First-principles data

With GGA-PBEsol, we obtain for a (10$\bar{1}$2) slab of VCrGeC (space group P$\bar{3}$m1, #164) (ISPIN = 1) a surface formation energy of 2.04 J/m2.

Calculations on double perovskite Ba$_{2}$InSbO$_{6}$ (ion: Cu, by: interstitial, directions: 1) with a search for hops corrected in HSE06 (with a learned potential, which alone relaxed some or all structures) yield a HSE06-calculated migration energy E$_{m}$ of Cu_i along the easiest route of 1.11 eV.

With r²SCAN, we obtain for a (112) slab of La$_{2}$Au$_{5}$Ge$_{3}$ (space group P4mm, #99) a surface formation energy of 0.88 J/m2.

With HSE, we obtain for InGaO$_{2}$ (space group R32, #155) a calculated smallest valence-to-conduction band separation at the same k-point of 1.39 eV.

Calculations on Mg$_{31}$MnO$_{32}$ (space group Pm$\bar{3}$m, #221) with harmonic phonons (r2SCAN, with PBEsol+U's Born charges) yield a lowest zone-center optical phonon frequency from r2SCAN (imaginary modes shown as negative) of 184 cm⁻¹, a highest zone-centre mode frequency from r²SCAN, neglecting LO–TO splitting of 631 cm⁻¹, a DFT (r2SCAN) frequency of the lowest-lying period-doubling lattice mode (imaginary taken as negative) of 120 cm⁻¹, a max. imag. phonon freq. (r2SCAN, listed as negative, 0 if none) of 0 cm⁻¹, a maximum phonon frequency (r2SCAN) of 699 cm⁻¹ and a ⟨ω$_{ph}$⟩ (r2SCAN) of 396 cm⁻¹.

Calculations on AlTi$_{7}$N$_{8}$ (space group Fm$\bar{3}$m, #225) with GGA-PBEsol yield an elastic shear modulus of 194 GPa and a Young's modulus of elasticity of 477 GPa.

Calculations on GeAs (space group C2/m, #12) with HSE06+D3 yield a calculated smallest valence-to-conduction band separation at the same k-point of 0.73 eV, a calculated band gap in the presence of spin-orbit coupling of 0.72 eV, a crystal density of 5.62 g cm⁻³ and an energy above the convex hull of competing phases of -14 meV atom⁻¹. As measured, it has a band gap of 0.8 eV (monoclinic layered, single crystal, 77 K, scanning tunnelling spectroscopy) and a density of 5.37 g/cm³ (SiAs type, directly measured density).

With r²SCAN, we obtain for MgHfO$_{3}$ (space group R3c, #161) a calculated smallest valence-to-conduction band separation at the same k-point of 5.92 eV.

With HSE, we obtain for Ag$_{2}$GeS$_{3}$ (space group P2$_{1}$2$_{1}$2$_{1}$, #19) a calculated bandgap of 2.04 eV. When Ag2GeS3 (Cmc21) is measured, the optical gap is 2.04 eV (extrapolated as for an indirect gap, at an unstated temperature, by diffuse reflectance, on a polycrystalline sample).

Calculations on Ca2Cu17 (space group R-3m) with r²SCAN yield an elastic shear modulus of 50 GPa and a Young's modulus of elasticity of 130 GPa.

With HSE, we obtain for Mg$_{4}$PtAl$_{3}$Cr$_{4}$S$_{16}$ (space group P2/m, #10) a crystal density of 3.45 g cm⁻³ and an energy above the convex hull of competing phases of 39 meV atom⁻¹.

With r²SCAN, we obtain for SrBe$_{3}$O$_{4}$ (space group P$\bar{6}$2c, #190) a crystal density of 3.65 g cm⁻³, an energy above the convex hull of competing phases of -10 meV atom⁻¹ and a crystal binding energy relative to isolated atoms of 6.06 eV per atom.

Calculations on Cr3Si-type V$_{3}$Ni with r2SCAN+rVV10 yield an elastic shear modulus of 107 GPa and a Young's modulus of elasticity of 275 GPa.

With r²SCAN, we obtain for NaBa3O (space group Amm2) (remark: the magnetic order is undecided) a maximum atomic magnetic moment μ$_{max}$ of 0.05 μ_B, a spontaneous magnetization of 0.03 T and a magnitude of the spin polarisation P at the Fermi energy of 10 %.

Calculations on V$_{3}$GeC (space group Cmcm, #63) with GGA-PBEsol yield a crystal density of 6.74 g cm⁻³, an energy above the convex hull of competing phases of -8 meV atom⁻¹ and a density of states at the Fermi energy of 0.61 per eV per atom.

With r2SCAN+rVV10, we obtain for Ag2AlBSe4 (space group I-4) a V/N of 21.6 Å^3/atom.

Calculations on MnTi2O4 (space group I41/a) with r2SCAN+U (remark: the magnetic order is undecided) yield a maximum atomic magnetic moment μ$_{max}$ of 4.06 μ_B, a spontaneous magnetization of 0.43 T and an energy change from FM to the most stable non-FM ordering of -20 meV per magnetic atom.

Calculations on Mg$_{15}$WSi$_{16}$O$_{48}$ (space group Cm, #8) with r²SCAN yield a crystal density of 4.31 g cm⁻³, an energy above the convex hull of competing phases of 297 meV atom⁻¹ and a crystal binding energy relative to isolated atoms of 5.79 eV per atom.

With r²SCAN, we obtain for Ta$_{5}$Co (space group C2/m, #12) an elastic shear modulus of 77 GPa and a Young's modulus of elasticity of 205 GPa.

Calculations on BaMg2Cl6 (space group P-31m) with G0W0@r2SCAN yield a calculated G₀W₀ gap of 8.68 eV.

Calculations on a (10$\bar{1}$1) slab of HfBeSi (space group P6$_{3}$/mmc, #194) with r²SCAN yield a surface formation energy of 2.37 J/m2.

Calculations on NaHf$_{3}$Te$_{6}$ (space group C2/m, #12) with r2SCAN+rVV10 yield an E$_{form}$ of -1.00 eV per atom.

Calculations on a (01$\bar{1}$2) slab of Mn$_{4}$Fe$_{2}$Ga$_{3}$ (space group P$\bar{3}$m1, #164) with r²SCAN yield a work function φ of 4.19 eV.

Calculations on antiperovskite La$_{3}$SnC with r2SCAN+rVV10 yield a magnetization M of 0.00 μ_B/atom.